[PET-OMat-S (machine-learned potential)] YNi2P2 (space group P-3m1): volume per atom = 15.8 Å^3/atom
[SevenNet-l3i5 (machine-learned potential)] ZrTiGe (space group I4/mmm): volume per atom = 18.4 Å^3/atom
[DFT-HSE06] HfGa2 (space group Cmcm): volume per atom = 18.0 Å^3/atom; vs lab value: HfGa2 (I41/amd): volume 17.36 Å³/atom (diffraction)
[DFT-PBEsol] 21R-SiC, [1-100] axis strained uniaxially by +3.6%: volume per atom = 10.6 Å^3/atom; vs lab value: unstrained SiC (P3m1): volume 10.33 Å³/atom (diffraction)
[GFN1-xTB (tight binding)] InAl2PAs2 (space group P3m1), [0001] axis strained uniaxially by +2%: volume per atom = 23.4 Å^3/atom
[PET-OMAD-S (machine-learned potential)] YSi2 (space group Fddd): volume per atom = 18.7 Å^3/atom; vs lab value: YSi2 (P6/mmm): volume 17.71 Å³/atom (diffraction)
[vdW-DF3-opt2] V3MoSi2 (space group Fmm2): volume per atom = 13.5 Å^3/atom
[r2SCAN+rVV10] MgSn3O4 (space group Amm2): volume per atom = 17.1 Å^3/atom
[DFT (LDA)] YHfRuAg (space group P4mm): volume per atom = 18.9 Å^3/atom
[DFT-r2SCAN] A15 Nb3In, +0.5% (110) biaxial strain: volume per atom = 18.7 Å^3/atom; vs lab value: unstrained Nb3In (Pm-3n): volume 18.64 Å³/atom (diffraction)
[DFT-PBEsol] ZrO (space group P4/nmm): volume per atom = 12.5 Å^3/atom; vs lab value: ZrO (Fm-3m): volume 12.33 Å³/atom (diffraction)
[SCAN0] Rb2TiCl4Br2 (space group I4/mmm): volume per atom = 28.9 Å^3/atom
[DFT-HSE06] CsZnInBr6 (space group P312): volume per atom = 38.0 Å^3/atom
[DFT-HSE06] BaSrSbI (space group R3m): volume per atom = 43.4 Å^3/atom
[LAK] B3 MgSe: volume per atom = 26.5 Å^3/atom
[DFT-r2SCAN] NbO (space group Pm-3m), at a pressure of 5 GPa: volume per atom = 12.3 Å^3/atom; vs lab value: NbO (Pm-3m) at ambient pressure: volume 12.44 Å³/atom (diffraction)
[DFT-PBEsol] β-BeO, +2% (110) biaxial strain: volume per atom = 7.4 Å^3/atom; vs lab value: unstrained BeO (P42/mnm): volume 6.97 Å³/atom (diffraction)
[DFT-PBEsol] InB4P3As2 (space group R3m), at a pressure of 6 GPa: volume per atom = 13.9 Å^3/atom
[DFT-PBEsol] delafossite AgInO2: volume per atom = 14.6 Å^3/atom; vs lab value: volume 14.63 Å³/atom (diffraction)
[DFT-PBEsol] RbPt2Se3 (space group R-3m): volume per atom = 26.6 Å^3/atom
[DFT-HSE06] IrNiSn4 (space group P4/mmm): volume per atom = 20.5 Å^3/atom
[r2SCAN+rVV10] Cd3MgS3Te (space group R3m): volume per atom = 26.6 Å^3/atom
[DFT-r2SCAN] CuAl2-type Ta2Ni (space group I4/mcm): volume per atom = 15.5 Å^3/atom; vs lab value: volume 15.55 Å³/atom (diffraction)
[optPBE-vdW] CrZrAs2 (space group P-3m1): volume per atom = 18.9 Å^3/atom
[DFT-r2SCAN] NaSbSe2 (space group R3m): volume per atom = 26.2 Å^3/atom
[PET-OMat-S (machine-learned potential)] B1 CrC, +1.6% (110) biaxial strain: volume per atom = 8.6 Å^3/atom
[BEEF-vdW] Al3BN2P2 (space group P-4m2): volume per atom = 13.1 Å^3/atom
[DFT-PBEsol] Mg4Au4GaSn3 (space group P-43m): volume per atom = 21.5 Å^3/atom
[EAM (force field)] MgZr2Ti (space group P4/mmm): volume per atom = 21.1 Å^3/atom
[DFT-HSE06] TiMnAu4 (space group Cmmm): volume per atom = 16.9 Å^3/atom
[optB88-vdW] Sn3S3Se2Te (space group R3): volume per atom = 26.6 Å^3/atom
[CHGNet 0.3.0 (machine-learned potential)] RbNiBiF6 (space group P3): volume per atom = 19.0 Å^3/atom